First-principles data

DFT (LDA) run on ordered Mg0.5Zn0.5O (No. 160), under biaxial strain of +1.6% in the (0001) plane finished: calculated minimum direct band gap = 1.530 eV; vs experiment: Mg0.5Zn0.5O (alloy, P63mc): band gap 4.5 eV (film)